First-principles data

Formula & Space group & System & Method & Remark & Result & measured \\
\hline
monoclinic sodium silver oxide (NaAgO$_{2}$) & C2/m & - & HSE06@PBE & - & calculated direct band gap 2.694 eV & - \\
tetragonal Pb$_{2}$SSe & P4/mmm & - & GGA-PBE & - & heat of formation -0.54 eV atom⁻¹ & - \\
NaAg2 & Fd-3m & at 2.5 GPa & LDA+SOC & - & density of electronic states g(E) within roughly 0.2 eV on either side of the Fermi level 0.267 states/eV per atom & - \\
tetragonal barium strontium zirconium oxide (BaSrZr$_{2}$O$_{6}$) & P4/mmm & -1.5% (001) biaxial strain & GGA-PBEsol & - & total energy per atom referenced to zero strain 8.119 meV/atom; mean biaxial stress (tension positive) -6.093 GPa & - \\
tetragonal gold(I) iodide & P4$_{2}$/ncm & - & LDA & - & reciprocal of the direction-averaged inverse hole effective mass 0.467 m0 & - \\
monoclinic indium gallium oxide (InGa$_{3}$O$_{6}$) & Cm & - & GW (G₀W₀@PBE) & - & calculated direct band gap 3.623 eV & In0.5Ga1.5O3 (alloy, monoclinic beta-Ga2O3 type (dominant), C2/m): band gap = 4.55 eV (film) \\
monoclinic SiSn & Cm & - & GGA-PBEsol & - & atomic volume 26.7 Å³/atom & - \\
monoclinic FeMoPPb & Pm & - & vdW-DF-C09 & - & atomic volume 16.3 Å³/atom & - \\
tetragonal InPS$_{4}$ & I-4 & -2% (001) biaxial strain & GGA-PBE & - & perpendicular strain ε$_{⊥}$ along the (001) normal 2.110 % & - \\
trigonal copper cadmium zinc oxide (CuCd$_{2}$ZnO$_{4}$) & P3m1 & - & GGA-PBEsol & doubtful: the run may have ended in a false, metastable or unconverged electronic or spin state & net spin moment 0.00 μB per atom & - \\
trigonal Cd$_{3}$Zn$_{3}$S$_{5}$Te & P3m1 & - & r²SCAN & - & electron band mass 0.16 m0 & - \\
monoclinic indium gallium aluminum phosphide (In$_{2}$Ga$_{2}$AlP$_{5}$) & C2 & chemically ordered, C2 & MS2 & doubtful: it includes the strain energy of another functional's geometry & heat of formation -0.39 eV atom⁻¹ & - \\
trigonal In$_{2}$PSb & P3m1 & - & HSE03 & - & calculated band gap 0.00 eV & - \\
trigonal indium aluminum antimonide (InAlSb$_{2}$) & P3m1 & - & r²SCAN & - & minimum optical phonon frequency ω$_{min}$ at the Γ point (imaginary modes negative) 40.38 cm⁻¹ & - \\
Sr2RuSnO6 & I4/m & +1.6% uniaxial strain along [001] & GGA-PBEsol & - & density of electronic states g(E) within roughly 0.2 eV on either side of the Fermi level 0.510 states/eV per atom; degree of spin polarisation around E$_{F}$ -99.61 %; maximum local spin moment 1.379 μ_B; total energy per atom referenced to zero strain 2.221 meV/atom; uniaxial stress (tension positive) 3.521 GPa & - \\
cubic aluminum gallium nitride (Al$_{3}$GaN$_{4}$) & Pm-3m & +2.25% (001) biaxial strain & GGA-PBEsol & - & total (electronic + ionic) dielectric constant 30.7 & - \\